With DFT (LDA), we obtain for orthorhombic Co2MnSn3 (Cmmm) a magnetic moment of 0.55 μB per atom. Calculations on tetragonal cadmium monosulfide (P4_2/mnm) (-1.2% uniaxial strain along [110]) with hybrid DFT (HSE06) yield a computed minimum direct energy gap of 2.005 eV. Experiment gives unstrained CdS (P63mc) a band gap of 2.5 eV.